Simulation summary

Within MACE-MPA-0 (machine-learned potential), cubic perovskite TlNiF3 in Pm-3m (remark: not the ground state) is found to have a volume of 14.2 Å³ per atom.
Within PET-OMAD-S (machine-learned potential), CaVCrB6 in Imm2 ((001) plane strained biaxially by -0.8%) is found to have a volume of 9.1 Å³ per atom.
Ta3Al4 in I4/mmm was studied in r2SCAN meta-GGA, where its volume equals 16.8 Å³ per atom.
CaRuN3 in Cmcm was studied in DFT (PBEsol), where its volume equals 13.4 Å³ per atom.
Within DFT (PBEsol), BaSn2Te3 in P-3m1 (33% unlike-species pairs, P3m1 ordering) is found to have a volume of 34.7 Å³ per atom.
LaYO2Te in I4mm was studied in SevenNet-0 (machine-learned potential), where its volume equals 21.1 Å³ per atom.
Ti4CdC2As in P-6m2 was studied in DFT (PBEsol), where its volume equals 13.8 Å³ per atom.
Within PET-OMat-S (machine-learned potential), Cs2SnClBr5 in I4mm is found to have a volume of 39.1 Å³ per atom.
alpha-quartz germanium oxide (under uniaxial strain of -2% in the [0001] direction) was studied in rigid-ion Morse (force field), where its volume equals 16.2 Å³ per atom. Experimentally, unstrained GeO2 (P3121) has a volume of 13.54 Å³/atom (298 K, diffraction).
Within PET-OMAD-S+D3(BJ) (machine-learned potential), GeF4 in C2/c (+3% biaxial strain in the (010) plane) is found to have a volume of 15.6 Å³ per atom. Experiment gives unstrained GeF4 (I-43m) a volume of 16.50 Å³/atom (diffraction).
Within DFT (PBEsol), Ir7Sb in Fm-3m is found to have a volume of 14.7 Å³ per atom.
Within HSE06 hybrid DFT, LiNCO in R3m is found to have a volume of 11.0 Å³ per atom.
Within DFT (PBEsol), Cu6SbVTe8 in P-4m2 is found to have a volume of 23.9 Å³ per atom.
Within DFT (PBEsol), HfGeO4 in I-4m2 is found to have a volume of 12.3 Å³ per atom. When HfGeO4 (I41/a) is measured, the volume is 10.34 Å³/atom (diffraction).
Hf2CoCu3Al2 in P3m1 was studied in DFT (PBEsol), where its volume equals 14.6 Å³ per atom.
Within DFT (PBEsol), RuZrN2 in C2/m is found to have a volume of 10.4 Å³ per atom.